First-principles data

When AlAu2Mg in P63/mmc, #194 is calculated with DFT-r2SCAN (remark: metallic, and in good metals electrons carry most of the heat), the Wiedemann–Franz electronic thermal conductivity at 300 K is 130 W/(m·K), the B/G is 2.29, the vl is 4.14 km/s, the transverse wave speed cT is 2.18 km/s, the mean sound velocity vm is 2.43 km/s, the T_Debye is 277 K and the glass limit of κ_lat is 0.69 W/(m·K).

We ran DFT-r2SCAN on Si6V5W5 in Cm, #8 (remark: metallic, and in good metals electrons carry most of the heat) and found that its Wiedemann–Franz electronic thermal conductivity at 300 K is 5.3 W/(m·K), its B/G is 1.76, its vl is 6.51 km/s, its transverse wave speed cT is 3.70 km/s, its mean sound velocity vm is 4.12 km/s, its T_Debye is 513 K and its glass limit of κ_lat is 1.4 W/(m·K).

When La3PbC in Pm-3m is calculated with DFT-r2SCAN (remark: metallic, and in good metals electrons carry most of the heat), the Wiedemann–Franz electronic thermal conductivity at 300 K is 7.6 W/(m·K), the B/G is 1.50, the vl is 4.05 km/s, the transverse wave speed cT is 2.41 km/s, the mean sound velocity vm is 2.67 km/s, the T_Debye is 259 K and the glass limit of κ_lat is 0.53 W/(m·K).

When PtZnSb in F-43m is calculated with DFT-r2SCAN (remark: metallic, and in good metals electrons carry most of the heat), the Wiedemann–Franz electronic thermal conductivity at 300 K is 59 W/(m·K), the B/G is 4.92, the vl is 3.81 km/s, the transverse wave speed cT is 1.52 km/s, the mean sound velocity vm is 1.73 km/s, the T_Debye is 190 K and the glass limit of κ_lat is 0.52 W/(m·K).

We ran DFT-r2SCAN on PtRu2Y3 in P4/mmm, #123 (remark: metallic, and in good metals electrons carry most of the heat) and found that its Wiedemann–Franz electronic thermal conductivity at 300 K is 100 W/(m·K), its B/G is 2.35, its vl is 4.55 km/s, its transverse wave speed cT is 2.37 km/s, its mean sound velocity vm is 2.65 km/s, its T_Debye is 291 K and its glass limit of κ_lat is 0.70 W/(m·K).

We ran DFT-r2SCAN on CsCl-type CdTm in Pm-3m, #221 (remark: metallic, and in good metals electrons carry most of the heat) and found that its Wiedemann–Franz electronic thermal conductivity at 300 K is 35 W/(m·K), its B/G is 2.03, its vl is 3.41 km/s, its transverse wave speed cT is 1.86 km/s, its mean sound velocity vm is 2.07 km/s, its T_Debye is 212 K and its glass limit of κ_lat is 0.47 W/(m·K).

When Ni2PtSi in I4/mcm is calculated with DFT-r2SCAN (remark: metallic, and in good metals electrons carry most of the heat), the Wiedemann–Franz electronic thermal conductivity at 300 K is 44 W/(m·K), the B/G is 2.56, the vl is 5.45 km/s, the transverse wave speed cT is 2.76 km/s, the mean sound velocity vm is 3.10 km/s, the T_Debye is 403 K and the glass limit of κ_lat is 1.2 W/(m·K).

When CoSb2Sm in P4/nmm, #129 is calculated with DFT-r2SCAN (remark: metallic, and in good metals electrons carry most of the heat), the PBEsol Wiedemann-Franz electronic thermal conductivity κel at 300 K is 19 W/(m·K), the B/G is 1.78, the vl is 4.04 km/s, the transverse wave speed cT is 2.29 km/s, the mean sound velocity vm is 2.54 km/s, the T_Debye is 266 K and the glass limit of κ_lat is 0.59 W/(m·K).

We ran DFT-r2SCAN on LuCuIn in P-62m (remark: metallic, and in good metals electrons carry most of the heat) and found that its Wiedemann–Franz electronic thermal conductivity at 300 K is 34 W/(m·K), its B/G is 1.87, its vl is 3.95 km/s, its transverse wave speed cT is 2.20 km/s, its mean sound velocity vm is 2.45 km/s, its T_Debye is 270 K and its glass limit of κ_lat is 0.63 W/(m·K).

We ran DFT-r2SCAN on Pt2Mo-type Ni2V (remark: metallic, and in good metals electrons carry most of the heat) and found that its Wiedemann–Franz electronic thermal conductivity at 300 K is 51 W/(m·K), its B/G is 2.49, its vl is 6.56 km/s, its transverse wave speed cT is 3.36 km/s, its mean sound velocity vm is 3.76 km/s, its T_Debye is 502 K and its glass limit of κ_lat is 1.5 W/(m·K).

When Os2Si2Th in I4/mmm, #139 is calculated with DFT-r2SCAN (remark: metallic, and in good metals electrons carry most of the heat), the Wiedemann–Franz electronic thermal conductivity at 300 K is 33 W/(m·K), the B/G is 1.82, the vl is 5.09 km/s, the transverse wave speed cT is 2.86 km/s, the mean sound velocity vm is 3.18 km/s, the T_Debye is 366 K and the glass limit of κ_lat is 0.90 W/(m·K).

When molybdenum monophosphide in P-6m2, #187 is calculated with DFT-r2SCAN (remark: metallic, and in good metals electrons carry most of the heat), the Wiedemann–Franz electronic thermal conductivity at 300 K is 66 W/(m·K), the B/G is 1.58, the vl is 7.63 km/s, the transverse wave speed cT is 4.47 km/s, the mean sound velocity vm is 4.96 km/s, the T_Debye is 607 K and the glass limit of κ_lat is 1.6 W/(m·K). When MoP (P-6m2) is measured, the Debye temperature is 573 K (hexagonal WC-type, single crystal, calorimetric, specific heat).

We ran DFT-r2SCAN on Al5Ni4Ti in P4/mmm, #123 (remark: metallic, and in good metals electrons carry most of the heat) and found that its Wiedemann–Franz electronic thermal conductivity at 300 K is 57 W/(m·K), its B/G is 1.96, its vl is 7.00 km/s, its transverse wave speed cT is 3.86 km/s, its mean sound velocity vm is 4.30 km/s, its T_Debye is 551 K and its glass limit of κ_lat is 1.5 W/(m·K).

We ran r2SCAN+rVV10 on BaGePtSr in R3m, #160 (remark: metallic, and in good metals electrons carry most of the heat) and found that its electronic thermal conductivity at 300 K from the Wiedemann–Franz law (r2SCAN) is 10 W/(m·K), its B/G is 2.60, its vl is 2.47 km/s, its transverse wave speed cT is 1.24 km/s, its mean sound velocity vm is 1.39 km/s, its T_Debye is 126 K and its glass limit of κ_lat is 0.25 W/(m·K).

When LaS2Sc in R-3m, #166 is calculated with DFT-r2SCAN (remark: metallic, and in good metals electrons carry most of the heat), the Wiedemann–Franz electronic thermal conductivity at 300 K is 33 W/(m·K), the B/G is 1.92, the vl is 5.70 km/s, the transverse wave speed cT is 3.16 km/s, the mean sound velocity vm is 3.52 km/s, the T_Debye is 378 K and the glass limit of κ_lat is 0.87 W/(m·K).

We ran DFT-r2SCAN on AsHoPt in P63/mmc, #194 (remark: metallic, and in good metals electrons carry most of the heat) and found that its Wiedemann–Franz electronic thermal conductivity at 300 K is 16 W/(m·K), its B/G is 2.55, its vl is 3.97 km/s, its transverse wave speed cT is 2.02 km/s, its mean sound velocity vm is 2.26 km/s, its T_Debye is 249 K and its glass limit of κ_lat is 0.61 W/(m·K).

When Ti2C in P-3m1 is calculated with DFT-r2SCAN (remark: metallic, and in good metals electrons carry most of the heat), the PBEsol Wiedemann-Franz electronic thermal conductivity κel at 300 K is 34 W/(m·K), the B/G is 2.67, the vl is 6.93 km/s, the transverse wave speed cT is 3.47 km/s, the mean sound velocity vm is 3.89 km/s, the T_Debye is 489 K and the glass limit of κ_lat is 1.4 W/(m·K).

We ran DFT-r2SCAN on Cu7Mn in Fm-3m, #225 (remark: metallic, and in good metals electrons carry most of the heat) and found that its PBEsol Wiedemann-Franz electronic thermal conductivity κel at 300 K is 86 W/(m·K), its B/G is 2.62, its vl is 5.07 km/s, its transverse wave speed cT is 2.55 km/s, its mean sound velocity vm is 2.86 km/s, its T_Debye is 373 K and its glass limit of κ_lat is 1.1 W/(m·K).

When AuLa2O2 in I4/mmm, #139 is calculated with DFT-r2SCAN (remark: metallic, and in good metals electrons carry most of the heat), the Wiedemann–Franz electronic thermal conductivity at 300 K is 27 W/(m·K), the B/G is 3.26, the vl is 3.53 km/s, the transverse wave speed cT is 1.65 km/s, the mean sound velocity vm is 1.85 km/s, the T_Debye is 199 K and the glass limit of κ_lat is 0.49 W/(m·K).

We ran DFT-r2SCAN on TaNbCo in Fmmm (remark: metallic, and in good metals electrons carry most of the heat) and found that its Wiedemann–Franz electronic thermal conductivity at 300 K is 15 W/(m·K), its B/G is 3.04, its vl is 5.17 km/s, its transverse wave speed cT is 2.47 km/s, its mean sound velocity vm is 2.78 km/s, its T_Debye is 333 K and its glass limit of κ_lat is 0.91 W/(m·K).

We ran DFT-r2SCAN on YNiZnGe2 in I-4m2 (remark: metallic, and in good metals electrons carry most of the heat) and found that its Wiedemann–Franz electronic thermal conductivity at 300 K is 42 W/(m·K), its B/G is 1.93, its vl is 5.14 km/s, its transverse wave speed cT is 2.85 km/s, its mean sound velocity vm is 3.17 km/s, its T_Debye is 369 K and its glass limit of κ_lat is 0.92 W/(m·K).

We ran DFT-r2SCAN on AgCaPt4 in F-43m, #216 (remark: metallic, and in good metals electrons carry most of the heat) and found that its Wiedemann–Franz electronic thermal conductivity at 300 K is 29 W/(m·K), its B/G is 2.38, its vl is 4.23 km/s, its transverse wave speed cT is 2.20 km/s, its mean sound velocity vm is 2.46 km/s, its T_Debye is 280 K and its glass limit of κ_lat is 0.70 W/(m·K).

We ran DFT-r2SCAN on FeB-type hafnium monosilicide (remark: metallic, and in good metals electrons carry most of the heat) and found that its Wiedemann–Franz electronic thermal conductivity at 300 K is 41 W/(m·K), its B/G is 1.54, its vl is 5.42 km/s, its transverse wave speed cT is 3.20 km/s, its mean sound velocity vm is 3.54 km/s, its T_Debye is 411 K and its glass limit of κ_lat is 1.0 W/(m·K).

We ran DFT-r2SCAN on GdGa in Cmcm (remark: metallic, and in good metals electrons carry most of the heat) and found that its PBEsol Wiedemann-Franz electronic thermal conductivity κel at 300 K is 9.9 W/(m·K), its B/G is 1.65, its vl is 3.96 km/s, its transverse wave speed cT is 2.29 km/s, its mean sound velocity vm is 2.54 km/s, its T_Debye is 261 K and its glass limit of κ_lat is 0.56 W/(m·K).

When Al4La in I4/mmm, #139 is calculated with DFT-r2SCAN (remark: metallic, and in good metals electrons carry most of the heat), the Wiedemann–Franz electronic thermal conductivity at 300 K is 31 W/(m·K), the B/G is 2.51, the vl is 5.38 km/s, the transverse wave speed cT is 2.74 km/s, the mean sound velocity vm is 3.07 km/s, the T_Debye is 330 K and the glass limit of κ_lat is 0.79 W/(m·K).

When Ga2La3Ni4 in C2/m, #12 is calculated with DFT-r2SCAN (remark: metallic, and in good metals electrons carry most of the heat), the Wiedemann–Franz electronic thermal conductivity at 300 K is 7.4 W/(m·K), the B/G is 4.10, the vl is 3.89 km/s, the transverse wave speed cT is 1.67 km/s, the mean sound velocity vm is 1.89 km/s, the T_Debye is 209 K and the glass limit of κ_lat is 0.55 W/(m·K).

When CGaTi2 in R-3m, #166 is calculated with DFT-r2SCAN (remark: metallic, and in good metals electrons carry most of the heat), the Wiedemann–Franz electronic thermal conductivity at 300 K is 47 W/(m·K), the B/G is 1.40, the vl is 7.29 km/s, the transverse wave speed cT is 4.40 km/s, the mean sound velocity vm is 4.87 km/s, the T_Debye is 607 K and the glass limit of κ_lat is 1.6 W/(m·K).

When Ca2CuPd in P21/m, #11 is calculated with DFT-r2SCAN (remark: metallic, and in good metals electrons carry most of the heat), the Wiedemann–Franz electronic thermal conductivity at 300 K is 81 W/(m·K), the B/G is 2.04, the vl is 4.16 km/s, the transverse wave speed cT is 2.27 km/s, the mean sound velocity vm is 2.53 km/s, the T_Debye is 263 K and the glass limit of κ_lat is 0.59 W/(m·K).

We ran DFT-r2SCAN on HfMgZn4 in P6/mmm, #191 (remark: metallic, and in good metals electrons carry most of the heat) and found that its Wiedemann–Franz electronic thermal conductivity at 300 K is 66 W/(m·K), its B/G is 1.53, its vl is 4.46 km/s, its transverse wave speed cT is 2.64 km/s, its mean sound velocity vm is 2.92 km/s, its T_Debye is 342 K and its glass limit of κ_lat is 0.84 W/(m·K).

When Mg3Rh4Ti in P4/mmm, #123 is calculated with DFT-r2SCAN (remark: metallic, and in good metals electrons carry most of the heat), the Wiedemann–Franz electronic thermal conductivity at 300 K is 110 W/(m·K), the B/G is 1.98, the vl is 5.73 km/s, the transverse wave speed cT is 3.15 km/s, the mean sound velocity vm is 3.51 km/s, the T_Debye is 428 K and the glass limit of κ_lat is 1.1 W/(m·K).

When Ge4MoNb in C2/m, #12 is calculated with DFT-r2SCAN (remark: metallic, and in good metals electrons carry most of the heat), the Wiedemann–Franz electronic thermal conductivity at 300 K is 36 W/(m·K), the B/G is 1.25, the vl is 6.31 km/s, the transverse wave speed cT is 3.93 km/s, the mean sound velocity vm is 4.33 km/s, the T_Debye is 515 K and the glass limit of κ_lat is 1.3 W/(m·K).

We ran DFT-r2SCAN on SiTa in Immm, #71 (remark: metallic, and in good metals electrons carry most of the heat) and found that its PBEsol Wiedemann-Franz electronic thermal conductivity κel at 300 K is 25 W/(m·K), its B/G is 1.68, its vl is 5.67 km/s, its transverse wave speed cT is 3.27 km/s, its mean sound velocity vm is 3.63 km/s, its T_Debye is 425 K and its glass limit of κ_lat is 1.1 W/(m·K).